Calculated properties

* Hf2 Pt2 S5 Se3, 2D form, +1.5% in-plane biaxial strain: GGA-PBEsol mean electron effective mass 0.70 m_e
* Ba1 O6 Sb2 (#162), (0001) plane strained biaxially by +2.4%: GGA-PBE volume 16.8 Å³/atom; vs observed: unstrained Ba1 O6 Sb2 (P-31m): volume = 15.59 Å³/atom (294 K, diffraction)
* C1 N1 Nb2 (#12), +4.5% uniaxial strain parallel to [100]: r2SCAN meta-GGA density of states within about 0.4 eV of the Fermi level 0.330 states/eV per atom, energy relative to the unstrained cell 28.68 meV/atom, uniaxial stress, positive in tension 16.88 GPa
* NbN (Fm-3m): r2SCAN meta-GGA density of states within about 0.2 eV of the Fermi level 0.504 states/eV per atom, mean Fermi velocity 8.104 10⁵ m/s